* WMoO<sub>4</sub>, two-dimensional crystal: HSE06@PBE calculated band gap 1.94 eV
* ScInSe<sub>2</sub>Te, two-dimensional crystal: HSEsol calculated band gap 0.78 eV
* BaSrTi2O6 [Pmm2]: rSCAN calculated band gap 2.25 eV; vs measured: Ba0.5Sr0.5TiO3 (alloy, Pm-3m): optical gap 3.96 eV (film)
* In4Te2SeS [P3m1]: B3LYP (remark: doubtful: the step to a band edge, which was taken from another method's bands, may not hold here) calculated band gap 0.96 eV
* Zr<sub>4</sub>CoIr<sub>3</sub>Sb<sub>4</sub> [P-43m, #215]: LDA calculated band gap 1.28 eV
* TaNbRu<sub>2</sub> [P4/mmm, #123], (001) in-plane biaxial strain of +1.6%: PBEsol calculated band gap 0.00 eV
* ScGaN<sub>2</sub> [R-3m, #166], (0001) in-plane biaxial strain of -0.5%: PBE calculated band gap 1.44 eV
* wurtzite cadmium monosulfide [P6<sub>3</sub>mc, #186], +1.5% (0001) biaxial strain, out-of-plane dimension fixed: PBE+D3 calculated band gap 1.03 eV; vs measured: unstrained CdS (P63mc): band gap 2.42 eV
* Cr<sub>2</sub>OSeI<sub>2</sub> [Pmm2, #25]: rev-vdW-DF2 calculated band gap 0.00 eV
* Mo<sub>4</sub>SeTe<sub>7</sub> [P3m1, #156], -0.5% [1-100] uniaxial strain: rev-vdW-DF2 (remark: doubtful: the k-points may have missed a band edge, or a crossing of bands) calculated band gap 0.43 eV
* dicesium oxide [Pnma, #62]: HSE06 calculated band gap 2.77 eV; vs measured: Cs2O (R-3m): band gap 2.0 eV (n-type)
* BeZnSTe [Cm, #8], (001) in-plane biaxial strain of +0.8%: HSE06@PBE calculated band gap 2.62 eV
* KBrF6 [R-3]: PBE0@PBE calculated band gap 5.95 eV
* WMoO<sub>5</sub> [I4mm, #107], pressurized to 5 GPa: HSEsol calculated band gap 0.00 eV
* FeNiO<sub>2</sub> [P4/mmm, #123], (001) in-plane biaxial strain of -0.75%: PBE calculated band gap 0.00 eV
* alpha-caesium antimony chloride [P321, #150], pressurized to 8 GPa: HSE06@PBE calculated band gap 2.26 eV; vs measured: Cs3Sb2Cl9 (P321) at ambient pressure: optical gap 2.86 eV (single crystal, 295 K, UV-vis absorption edge)
* NiCuAl<sub>2</sub> [P4/mmm, #123], (001) in-plane biaxial strain of +2.4%: PW91 calculated band gap 0.00 eV
* K<sub>3</sub>SbBi<sub>2</sub>O<sub>9</sub> [P4/mmm, #123]: PBE calculated band gap 0.00 eV
* WMoS<sub>3</sub>Se, two-dimensional crystal: r2SCAN+rVV10 calculated band gap 1.82 eV
* strontium monoxide [P6<sub>3</sub>/mmc, #194], relaxed from P63/mmc: HSE06@PBE calculated band gap 4.23 eV; vs measured: SrO (Fm-3m): band gap 5.77 eV
* NiSc [Pm-3m], +3% biaxial strain in the (001) plane: MS2 calculated band gap 0.00 eV
* α-GeTe [R3m], -0.8% biaxial strain in the (11-20) plane: PBEsol calculated band gap 0.28 eV; vs measured: unstrained GeTe (R3m): optical gap 0.8 eV (crystalline, approximate absorption edge, probably Burstein-shifted above the true gap)
* GaAlTeO<sub>6</sub> [P-42<sub>1</sub>m, #113]: HSE06@PBE calculated band gap 3.00 eV
* MgPbBi2 [P4/mmm], +2.4% biaxial strain in the (001) plane: PBEsol calculated band gap 0.00 eV
* KMoS<sub>2</sub> [P-1, #2], -1% [100] uniaxial strain: PBE calculated band gap 0.88 eV
* BaSrPb<sub>2</sub>O<sub>6</sub> [Pmma, #51], Pmma site ordering, fraction of unlike pairs = 67%: r2SCAN calculated band gap 0.48 eV
* orthorhombic ZnGeN2 [Pna21], +3% uniaxial strain along [010]: LDA calculated band gap 1.67 eV; vs measured: unstrained ZnGeN2 (Pna21): band gap 3.4 eV (photoluminescence)
* BiSbSe2Te [R3m]: LDA (VWN) calculated band gap 0.27 eV; vs measured: BiSbSe2Te (alloy, R-3m): band gap 0.16 eV (300 K, onset of infrared transmittance)
* In2Ga2Se3Te [P3m1], +1.2% shear strain between [11-20] and [0001]: HSE06 calculated band gap 0.60 eV
* SnSi13 [R3]: HSE03 calculated band gap 1.00 eV
* In2PAs [P-4m2]: HSE06 calculated band gap 0.66 eV
* Ag<sub>2</sub>TaNbO<sub>6</sub> [R3, #146], pressurized to 6 GPa: PBE calculated band gap 1.38 eV